First-principles data

Task: estimate the HSE03 result for SrAg2 [P6/mmm, no. 191].
Answer: volume 27.6 Å³ per atom
In experiments on SrAg2 (Imma), the volume is 25.57 Å³/atom (diffraction).

Task: estimate the N12 result for Ir2Ni [P-3m1, no. 164] (+0.75% biaxial strain in the (11-20) plane).
Answer: volume 13.2 Å³ per atom

Q: What does DFT-r2SCAN give for CuZnHgBSe4 [I-4, no. 82]?
A: The hole mass (harmonic mean over directions) is 0.316 m_e.

Q: What does N12 give for V4ZrC4 [I4/m, no. 87]?
A: The formation energy is -0.58 eV per atom.

Task: estimate the PET-MAD-S 1.6 (machine-learned potential) result for BeZn3TeS3 [Imm2, no. 44] (Cm order with 42% unlike pairs).
Answer: shear modulus (Hill average) 35.78 GPa, Young's modulus (Hill average) 91.54 GPa, highest zone-centre vibration of the computed cell 540.5 cm⁻¹, energy relative to the R3m order 12.06 meV/atom, Poisson's ratio (Hill average) 0.279 and longitudinal speed of sound in a polycrystal 5.161 km/s

Q: What does PET-OMAD-S (machine-learned potential) give for Y2InGa2N5 [I4mm, no. 107]?
A: The volume is 12.3 Å³ per atom.

Task: estimate the DFT-PBEsol result for CdTa2Mo [P4/mmm, no. 123] (remark: doubtful).
Answer: density of states within about 0.2 eV of the Fermi level 0.366 states/eV per atom and mean Fermi velocity 3.253 10⁵ m/s

Task: estimate the HSE06+D3 result for CBrN [R3m, no. 160].
Answer: volume 23.9 Å³ per atom

Q: What does DFT-PBEsol give for ordered Hg0.5Mg0.5S0.75Te0.25 [Cm, no. 8]?
A: The calculated band gap is 0.16 eV.

Task: estimate the DFT-HSE06 result for C3H6WN2O6 [P21/m] (remark: doubtful).
Answer: hole mass (harmonic mean over directions) 4.874 m_e

Q: What does DFT-HSE06 give for TiNb3CN3 [P3m1, no. 156] (+0.8% biaxial strain in the (0001) plane)?
A: The calculated band gap is 0.00 eV.

Q: What does DFT-HSE06 give for GdCu2P2 [I4/mmm, no. 139] (remark: doubtful: it includes the strain energy of another functional's geometry)?
A: The formation energy is -0.70 eV per atom.

Task: estimate the EAM (force field) result for Fe2PtPd [Pmmm, no. 47].
Answer: bulk modulus 187 GPa

Task: estimate the DFT-r2SCAN result for Sc2Fe9Ga [P4/mmm, no. 123].
Answer: density of states within about 0.4 eV of the Fermi level 0.628 states/eV per atom, spin polarisation near the Fermi level -73.78 % and largest spin moment on one atom 2.575 μB

Task: estimate the DFT-r2SCAN result for H8NC3Cl [P21/c, no. 14] (+2.4% uniaxial strain along [010]).
Answer: volume 9.6 Å³ per atom
Experimentally, unstrained H8NC3Cl (P21/c) has a volume of 9.42 Å³/atom (296 K, diffraction).

Task: estimate the PBEsol0 result for Pb3Si3N8 [P-6] (-1.6% biaxial strain in the (0001) plane).
Answer: calculated smallest direct gap 2.114 eV

Q: What does DFT-PBEsol give for ScIrRuB2 [I-4m2, no. 119]?
A: The volume is 12.0 Å³ per atom.

Task: estimate the DFT-PBEsol result for Gd2BiO2 [I4/mmm] (+1.5% shear strain between [001] and [100]).
Answer: net magnetic moment 2.79 μB per atom

Q: What does MACE-MPA-0 (machine-learned potential) give for Pb4SnS3Se2 [I4/mmm, no. 139] (+1.2% biaxial strain in the (110) plane)?
A: The volume is 28.7 Å³ per atom.

Task: estimate the DFT-HSE06 result for Eu2SiN2O2 [P-3m1, no. 164] (at 2 GPa).
Answer: net magnetic moment 1.71 μB per atom

Task: estimate the DD-r2SCANH result for Sr2SnF8 [C2/m, no. 12].
Answer: calculated smallest direct gap 10.17 eV and median energy of the optical transitions 20.22 eV

Task: estimate the DFT-PBEsol result for MnPt5Sb [P4/mmm].
Answer: volume 16.5 Å³ per atom

Task: estimate the PBEsol+DMFT result for Cu5Rh7 [P3m1, no. 156].
Answer: largest lasting moment of a d shell in the paramagnet 0.229 μB, largest instantaneous moment of a d shell 1.310 μB and mass enhancement of the quasiparticles 1.251

Q: What does DFT-PBEsol give for CsY2TlTe4 [P-6m2]?
A: The calculated smallest direct gap is 1.722 eV.